Simulation summary

crystal, space group, case, theory, formation enthalpy [eV/atom], measured
CeCoIn5, P4/mmm, -, DFT-PBE, -0.3, -
RbCuZrS₃, "Cmcm, no. 63", -, DFT-PBE, -1.3, -
A15 triniobium aluminide, "Pm-3n, no. 223", -, AM05, -0.2, "formation enthalpy -77 kJ/mol (powder, 298 K, Knudsen effusion vapour pressure)"
fluorite terbium dioxide, "Fm-3m, no. 225", 4f electrons in the valence, DFT-PBE, -3.1, formation enthalpy -971.5 kJ/mol (298 K)
K3SbS4, Cmc21, -, PBE+D3, -1.0, -
delta-tungsten carbide, -, -, "BEEF-vdW, with its ensemble's spread", -0.1, formation enthalpy -40.2 kJ/mol (298 K)
A15 V₃Sn, -, -, r2SCAN+D4, -0.2, "formation enthalpy -66.9 kJ/mol (cubic, 298 K)"
Bi7O5F11, C2, -, DFT (LDA), -2.3, -